Q: What does DFT-r2SCAN give for orthorhombic SrPbO₃(010) surface (Pnma) (top layer half a plane of O, then SrO, from the bulk band edges)?
A: The ionization energy is 5.46 eV.

Q: What does DFT-r2SCAN give for Sc₇Cl₁₂(112̄0) surface (R3) (top layer Cl, then Cl and Cl, from the bulk band edges)?
A: The ionization energy is 4.36 eV.

Task: estimate the DFT-r2SCAN result for a (110) slab of petedunnite (CaZnSi₂O₆) (C2/c) (top layer O, then Zn, from the bulk band edges).
Answer: ionization energy 7.68 eV

Q: What does DFT-HSE06 give for LaZr₂F₁₁(100) surface (Ibam) (top layer 2 F, then ZrF, from the bulk band edges)?
A: The ionization energy is 11.52 eV.

Task: estimate the DFT-r2SCAN result for BiZn₂SbO₆(112̄0) surface (R3) (top layer 2 O, then O and BiZn₂Sb, from the bulk band edges).
Answer: ionization energy 6.78 eV

Task: estimate the r²SCAN+U+rVV10 result for Cs₃CoCl₅(110) surface (I4/mcm) (top layer Cs₂Cl₂, then Cs, from the bulk band edges).
Answer: ionization energy 6.30 eV

Task: estimate the r²SCAN+rVV10 result for the (210) surface of rock-salt BaSe (Fm-3m) (ending in BaSe over BaSe, from the bulk band edges).
Answer: ionization energy 4.63 eV
When BaSe (cubic, Fm-3m) is measured, the ionisation energy is 4.7 eV (298 K, photoelectric threshold).

Task: estimate the DFT-HSE06 result for ScSe₂(010) surface (P1̄) (top layer Se, then Se and Sc, from the bulk band edges).
Answer: ionization energy 6.31 eV

Task: estimate the DFT-r2SCAN result for a (100) slab of BGO (Bi₄Ge₃O₁₂) (top layer half a plane of Bi, then O (out of GeO₄), half a plane of O, half a plane of Ge, 2 O, half a plane of O, 2 Bi, GeO₃ (out of GeO₄), half a plane of Bi and 2 O, from the bulk band edges).
Answer: ionization energy 5.91 eV

Q: What does DFT-HSE06 give for Ba₃Si₆O₁₂N₂(112̄1) surface (P3̄) (top layer N, then SiO, from the bulk band edges)?
A: The ionization energy is 7.60 eV.

Task: estimate the r²SCAN+rVV10 result for stannite Ag₂CdGeSe₄(001) surface (top layer half a plane of Ag, then 2 Se, from the bulk band edges).
Answer: ionization energy 5.11 eV

Task: estimate the DFT-r2SCAN result for beta-CuSCN(101̄0) surface (P6₃mc) (top layer CuSCN, then CuSCN, from the bulk band edges).
Answer: ionization energy 4.89 eV
When CuSCN (P63mc) is measured, the ionisation energy is 5.67 eV (film, UPS).

Task: estimate the r²SCAN+rVV10 result for CsP₇(110) surface (Pbcm) (top layer 2 Cs, then P, from the bulk band edges).
Answer: ionization energy 3.36 eV

Q: What does r²SCAN+U give for the (010) surface of AgCoF5 (C2/c) (ending in half a plane of Ag2Co2 over 2 F, from the bulk band edges)?
A: The ionization energy is 8.12 eV.

Task: estimate the DFT-HSE06 result for Nb₂RuPtSn₂(001) surface (I4̄2d) (top layer half a plane of RuPt, then Nb₂Sn₂, from the bulk band edges).
Answer: ionization energy 4.83 eV

Task: estimate the DFT-r2SCAN result for MgP₂(100) surface (P4₃2₁2) (top layer 2 P, then Mg, from the bulk band edges).
Answer: ionization energy 5.49 eV